Simulation summary

rock-salt LaP (Fm-3m)
functional: PW91
calculated E_g: 0.00 eV

α-MoSi2 (I4/mmm)
functional: LDA
average DOS within approximately ±0.4 eV of the Fermi level: 0.123 states/eV per atom

BiSbSeTe2 (R3m), atomically thin sheet, 2 layers
functional: PBE+D3(BJ)
mean nearest-neighbor separation: 3.013 Å
separation of the outermost nuclei along the surface normal: 17.06 Å
avg. interlayer spacing: 9.901 Å

MgSc7 (P-6m2)
functional: r²SCAN
average DOS within approximately ±0.4 eV of the Fermi level: 1.678 states/eV per atom

ordered Ge0.625Si0.375 (R3m), Mn-for-Si substitution (site 1 of 3), 1 in 12
functional: GGA-PBEsol
lattice parameter along the a axis: 3.961 Å
average distance from the impurity site to the 4 nearest atoms: 2.393 Å
atomic volume change ΔΩ/Ω_0: 0.191 %

Al4B2P5N (P1)
functional: PBEsol+D3
calculated E_g: 1.03 eV

zinc-blende CdSe(110) surface (F-43m), 6.6 Å film
functional: LDA
calculated lowest direct bandgap: 1.578 eV
measured: bulk CdSe (sphalerite, F-43m): band gap = 1.7 eV (300 K, direct)

Ti, thin (0001)-oriented layer, about 9 Å thick
functional: GGA-PBE
average DOS within approximately ±0.2 eV of the Fermi level: 1.736 states/eV per atom

Rb2SiF6 (Fm-3m), O-for-F substitution, 1 in 24
functional: r²SCAN
net spin magnetization integrated over the cell: 1 Bohr magnetons
maximum site-projected spin moment: 0.721 Bohr magnetons

ZnO (Imm2), N-for-O substitution, under -4.5% of biaxial strain in the (110) plane, 6.25% N
functional: GGA-PBEsol
lattice parameter along the a axis: 3.078 Å
unit cell dimension b: 3.366 Å
c-axis lattice parameter: 4.353 Å
average distance from the impurity site to the 4 nearest atoms: 1.902 Å
atomic volume change ΔΩ/Ω_0: -0.107 %

Be2YNbSi2 (P-3m1)
functional: PET-OMat-S (machine-learned potential)
remark: without LO-TO splitting
maximum zone-center phonon frequency (no LO-TO splitting): 643 cm⁻¹

defect chalcopyrite HgGa2Se4, neutral Se-on-Ga antisite defect (site 2 of 2), 35-atom cell, from the pure elements
functional: GGA-PBEsol
ΔE_f: 3.07 eV

Ti4NbRu5 (P4/m), Hf-for-Ti substitution, 1 in 12
functional: GGA-PBEsol
lattice parameter along the a axis: 6.877 Å
c-axis lattice parameter: 3.080 Å
average distance from the impurity site to the 8 nearest atoms: 2.698 Å
atomic volume change ΔΩ/Ω_0: 1.144 %

4H-SiC (P63mc)
functional: BLYP
calculated lowest direct bandgap: 3.637 eV
measured: SiC (cubic, F-43m): smallest direct gap = 6.0 eV (300 K)

Ti2NbN3(001) surface (I4/mmm), 19.2 Å film
functional: GGA-PBEsol
work function Φ: 3.28 eV

LaOI (P4/nmm), sheet, 2 layers
functional: PET-OMAD-S+D3(BJ) (machine-learned potential)
cleavage energy E_cl: 0.53 J m⁻²

CsMnI3 (P63/mmc), K-for-Cs substitution, 1 in 6
functional: GGA-PBE
lattice parameter along the a axis: 8.337 Å
c-axis lattice parameter: 6.954 Å
average distance from the impurity site to the 12 nearest atoms: 4.195 Å
atomic volume change ΔΩ/Ω_0: -1.067 %

ordered Zr0.5Ti0.5N (Pmmn)
functional: GGA-PBE
E_f: -1.62 eV/atom

L12-ordered Fe3Pt
functional: GGA-PBE
lattice parameter along the a axis: 3.738 Å
theoretical density: 11.53 g/cm3
mean nearest-neighbor separation: 2.643 Å
shortest interatomic distance d_min: 2.643 Å
measured: a = 3.75 Å (L12 cubic, 300 K)

Ba2TiNbO6 (P4/mmm)
functional: GGA-PBE
E_f: -2.99 eV/atom

Ta2Se(100) surface (P4/nmm), 5.0 Å film
functional: rev-vdW-DF2
average DOS within approximately ±0.2 eV of the Fermi level: 0.688 states/eV per atom

MgCd3SSe3 (R3m)
functional: GGA-PBEsol
V/N: 26.8 Å³ per atom

ZnNiCr4Se8 (F-43m)
functional: PET-OMat-S (machine-learned potential)
E_f: -0.52 eV/atom

ZrMoPt4Si6 (Pm), neutral interstitial Pt, 24-atom cell
functional: GGA-PBEsol
average DOS within approximately ±0.4 eV of the Fermi level: 0.303 states/eV per atom